DFT results

According to HSEsol, Sc2O3 (space group R3m) has a calculated direct gap Eg,dir of 5.230 eV. When Sc2O3 (Ia-3) is measured, the band gap is 6.3 eV.
According to HSE06@PBE, Mo4Se3Te5 (space group #156) has a calculated direct gap Eg,dir of 1.270 eV.
At the GGA-PBE level, 19H-SiC (+2% (10-10) biaxial strain) shows a calculated direct gap Eg,dir of 3.023 eV. When unstrained SiC (3C, F-43m) is measured, the smallest direct gap is 6.0 eV (298 K).
At the PBE0@PBE level, Lu2NAs (space group #156) shows a calculated direct gap Eg,dir of 2.312 eV.